Task: estimate the SevenNet-l3i5 (machine-learned potential) result for LiRu3Si2 in P6/mmm.
Answer: volume 15.8 Å³ per atom

Q: What does vdW-DF-cx give for In2Ga2AsP3 in Imm2 (at 0.5 GPa)?
A: The volume is 21.1 Å³ per atom.

Task: estimate the DFT (PBE) result for HgCuTa2O6 in R32.
Answer: volume 12.3 Å³ per atom

Task: estimate the RPBE result for Ag2TaNbO6 in R3.
Answer: volume 13.0 Å³ per atom

Measurements on unstrained Si (Fd-3m) find a volume of 20.02 Å³/atom (diffraction).
Task: estimate the DFT (r2SCAN) result for hexagonal diamond Si (uniaxial [0001] strain of +2.4%).
Answer: volume 20.5 Å³ per atom

Q: What does DFT (PBE) give for ordered HgSe0.25Te0.75 in P-43m (uniaxial [111] strain of -3.6%)?
A: The volume is 34.7 Å³ per atom.

Q: What does PET-OMat-S (machine-learned potential) give for PbSiGe2 in P3m1?
A: The volume is 27.2 Å³ per atom.

Experiment gives SnO2 (P42/mnm) a volume of 11.91 Å³/atom (diffraction).
Q: What does MACE-MPA-0+D3(BJ) (machine-learned potential) give for cassiterite (SnO2)?
A: The volume is 12.3 Å³ per atom.

Q: What does DFT (PBE) give for ordered In0.125Ga0.875P0.625As0.375 in Cm?
A: The volume is 22.6 Å³ per atom.

Experiment gives unstrained InAs (F-43m) a volume of 27.79 Å³/atom (diffraction).
Q: What does PBEsol+D3 give for zinc-blende InAs in F-43m (-4.5% biaxial strain in the (001) plane)?
A: The volume is 26.8 Å³ per atom.

Q: What does DFT (PBEsol) give for ordered Hg0.5Zn0.5Te in P3m1?
A: The volume is 31.2 Å³ per atom.

Task: estimate the PET-MAD-S 1.6 (machine-learned potential) result for AuSbS2 in P3m1 (pressurized to 1 GPa).
Answer: volume 25.6 Å³ per atom

Task: estimate the SevenNet-l3i5 (machine-learned potential) result for InB4Sb5 in Cm.
Answer: volume 20.9 Å³ per atom

Q: What does DFT (PBE) give for MgZn4O5 in Cm?
A: The volume is 12.3 Å³ per atom.

Task: estimate the GFN1-xTB (tight binding) result for In4PAs3 in Pmm2.
Answer: volume 27.7 Å³ per atom

Task: estimate the EAM (force field) result for W12TaMo in P-1.
Answer: volume 16.0 Å³ per atom

Q: What does DFT (PBE) give for Lu3Mn2C6 in P63/m?
A: The volume is 12.2 Å³ per atom.

Task: estimate the MACE-MPA-0 (machine-learned potential) result for TaSbS5 in I4mm.
Answer: volume 35.5 Å³ per atom

Task: estimate the PET-OMAD-S (machine-learned potential) result for NbWCN in Pmm2.
Answer: volume 10.6 Å³ per atom

Task: estimate the DFT (PBEsol) result for ZnSnAl4O8 in C2/m.
Answer: volume 10.6 Å³ per atom

Q: What does DFT-LDA give for ZnSnS2 in P4mm (pressurized to 1 GPa)?
A: The volume is 20.0 Å³ per atom.

Task: estimate the PBE+D3(BJ) result for SrPbPI in Pmm2.
Answer: volume 43.3 Å³ per atom

Task: estimate the PBE+U result for EuAgHg in Pnma.
Answer: volume 27.1 Å³ per atom

Task: estimate the DFT (PBEsol) result for CoCu in Imma.
Answer: volume 10.9 Å³ per atom

Task: estimate the DFT (PBE) result for CdZnSeTe in R3m (+2.4% biaxial strain in the (10-10) plane).
Answer: volume 30.8 Å³ per atom

Task: estimate the PET-OMat-S (machine-learned potential) result for ZrHfGeN in R3m (uniaxial [0001] strain of +1.5%).
Answer: volume 15.9 Å³ per atom

Q: What does PBE+D3(BJ) give for Ti3S2Se4 in P3m1?
A: The volume is 19.7 Å³ per atom.

Q: What does CHGNet 0.3.0+D3(BJ) (machine-learned potential) give for ordered Sc0.25In0.5Ga0.25N in Cmmm ((001) plane strained biaxially by +1.2%)?
A: The volume is 11.7 Å³ per atom.

As measured, Sc2Co3Si (P63/mmc) has a volume of 13.96 Å³/atom (diffraction).
Task: estimate the DFT (PBE) result for Sc2Co3Si in P63/mmc.
Answer: volume 13.6 Å³ per atom

Q: What does DFT (PBEsol) give for GaAlAsSb in Pmm2 (-2.25% uniaxial strain along [100])?
A: The volume is 25.5 Å³ per atom.

Q: What does SevenNet-l3i5 (machine-learned potential) give for NiVSbO6 in Cc (remark: not the ground state)?
A: The volume is 14.7 Å³ per atom.

Q: What does PET-OMat-S (machine-learned potential) give for Ag5In in Pmm2?
A: The volume is 18.8 Å³ per atom.